First-principles data

formula & symmetry & system & method & remark & defect formation energy [eV] & experimental value \\
\hline
ordered Ge$_{0.75}$Si$_{0.25}$ & P$\bar{4}$m2, tetragonal & neutral missing Ge atom (next to 2 Ge and 2 Si), 32-site supercell, μ_Ge at the Ge-rich limit & AM05 & doubtful: it includes the strain energy of another functional's geometry & 3.06 & - \\
barium magnesium rhenium oxide (Ba$_2$MgReO$_6$) & Fm$\bar{3}$m, cubic & neutral missing Ba atom, relative to the pure elements, supercell of 30 atoms & DFT-PBE & doubtful & 4.45 & - \\
GeSi$_5$ & I$\bar{4}$m2, tetragonal & neutral missing Si atom (site 2 of 3), 30-site supercell, μ_Ge at the Ge-rich limit & DFT-PBE & - & 3.69 & - \\
Sn3SiGe4 & P3m1 & neutral Sn-on-Si antisite, 32-atom cell, from the pure elements & optB88-vdW & doubtful: it includes the strain energy of another functional's geometry & 0.19 & - \\
GeC$_7$ & P$\bar{4}$3m, cubic & neutral missing C atom (next to 3 C and 1 Ge), 32-site supercell, μ_Ge at the Ge-rich limit & SevenNet-0 (machine-learned potential) & - & 0.06 & - \\
ordered In$_{0.25}$Ga$_{0.75}$Se$_{0.5}$S$_{0.5}$ & P3m1, trigonal & neutral missing S atom (next to 3 In), relative to the pure elements, supercell of 32 atoms & DFT (LDA) & doubtful: it includes the strain energy of another functional's geometry & 2.37 & - \\
ordered Si$_{0.875}$Ge$_{0.125}$ & P$\bar{4}$3m, cubic & neutral missing Ge atom, 32-site supercell, μ_Ge at the Ge-rich limit & DFT-PBEsol & - & 3.63 & - \\
ScGaAl2N4 & Pm & neutral H interstitial, under +3% of biaxial strain in the (010) plane ({11-20} on the underlying hexagonal axes), 32-atom cell, from the pure elements & DFT-r2SCAN & doubtful: it includes the strain energy of another functional's geometry & 1.88 & - \\
ordered Al$_{0.75}$In$_{0.25}$P & P$\bar{4}$3m, cubic & neutral native P interstitial, relative to the pure elements, supercell of 32 atoms & DFT-PBEsol & - & 3.17 & - \\
NbTi3O8 & Cmmm & neutral Ti vacancy (site 1 of 2), 24-atom cell, from the pure elements & r2SCAN+rVV10 & doubtful: it includes the strain energy of another functional's geometry & 10.74 & - \\
2H-MoS2 & P63/mmc & neutral S vacancy, 24-atom cell, S-rich & DFT (LDA) & doubtful: it includes the strain energy of another functional's geometry & 3.49 & - \\
O3-sodium cobalt oxide & - & neutral missing Na atom, relative to the pure elements, supercell of 28 atoms & DFT-r2SCAN & - & 2.36 & - \\
ordered Mg$_{0.5}$Zn$_{0.5}$H$_2$O$_2$ & - & neutral missing H atom (site 1 of 2) in a sheet, relative to the pure elements, supercell of 20 atoms & MACE-MPA-0 (machine-learned potential) & - & 2.83 & - \\
MgCdSSe & Pmm2 & neutral S-on-Se antisite, 32-atom cell, from the pure elements & DFT-PBEsol & - & -0.29 & - \\
ordered Hf$_{0.4}$Zr$_{0.4}$Ti$_{0.2}$N & R3m, rhombohedral & neutral H interstitial, relative to the pure elements, supercell of 40 atoms & SevenNet-l3i5 (machine-learned potential) & - & 1.24 & - \\
Pd$_3$Cu & I4/mmm, tetragonal & neutral missing Pd atom (site 1 of 2), 32-site supercell, μ_Pd at the Pd-rich limit & DFT (LDA) & doubtful: it includes the strain energy of another functional's geometry & 1.86 & - \\
anti-La2O3-type Mg$_3$Sb$_2$ & - & neutral Li interstitial, 45-site supercell, μ_Mg at the Mg-rich limit & RPBE+D4 & - & -0.16 & - \\
rhombohedral LaGaO3 & R-3c & neutral Ga vacancy, 30-atom cell, from the pure elements & DFT-PBE & doubtful: it includes the strain energy of another functional's geometry & 8.16 & - \\
MgZn5O6 & R3 & neutral O vacancy (site 3 of 4), 24-atom cell, from the pure elements & DFT-r2SCAN & - & 4.77 & - \\
ordered Sc$_{0.5}$Al$_{0.5}$N & P3m1, trigonal & neutral Sc-on-Al antisite, relative to the pure elements, supercell of 36 atoms & PET-OMat-S (machine-learned potential) & - & -0.97 & - \\
Ba$_2$ZrSnO$_6$ & P4/mmm, tetragonal & neutral missing Sn atom, relative to the pure elements, supercell of 40 atoms & DFT-PBE & - & 10.62 & - \\
ordered Sn$_{0.25}$Ge$_{0.375}$Si$_{0.375}$ & Pm, monoclinic & neutral Ge-on-Sn antisite (site 1 of 2), relative to the pure elements, supercell of 32 atoms & DFT-r2SCAN & - & -0.31 & - \\
Ga$_2$SiO$_5$ & Pnma, orthorhombic & neutral missing O atom (site 2 of 4), relative to the pure elements, supercell of 32 atoms & PBE+D3 & doubtful: it includes the strain energy of another functional's geometry & 4.27 & - \\
alpha-gallium nitride & - & neutral native Ga interstitial, 36-site supercell, μ_N at the N-rich limit & WC & doubtful: it includes the strain energy of another functional's geometry & 9.12 & - \\
ordered Mg$_{0.2}$Zn$_{0.8}$O & R3m, rhombohedral & neutral missing O atom (site 2 of 5), relative to the pure elements, supercell of 30 atoms & PBE+D4 & doubtful: it includes the strain energy of another functional's geometry & 4.29 & - \\
ScLiSn & F-43m & neutral Sn-on-Sc antisite, 24-atom cell, from the pure elements & DFT-PBE & - & 1.31 & - \\
Li3Sb & Fm-3m & neutral Li vacancy (next to 8 Li), 32-atom cell, Li-rich & SevenNet-0 (machine-learned potential) & - & 0.59 & - \\
Ga8Se7S & P3m1 & neutral Se interstitial, 48-atom cell, from the pure elements & PBE+D3(BJ) & - & 1.63 & - \\
fcc palladium & - & neutral monovacancy, relative to the pure elements, supercell of 27 atoms & DFT-PBE & - & 1.33 & Pd (Fm-3m): vacancy formation energy = 1.85 eV (by positron annihilation) \\
Ir$_2$PtCuAl$_4$ & Pm, monoclinic & neutral Cu-on-Pt antisite, relative to the pure elements, supercell of 32 atoms & PET-OMat-S (machine-learned potential) & - & 1.14 & - \\
D023 Pd$_3$Tl & - & neutral H interstitial, 32-site supercell, μ_Pd at the Pd-rich limit & DFT-PBE & doubtful: it includes the strain energy of another functional's geometry & -0.27 & - \\
NaMnAs & P4/nmm & neutral As vacancy, 24-atom cell, from the pure elements & PET-OMat-S (machine-learned potential) & - & 2.87 & - \\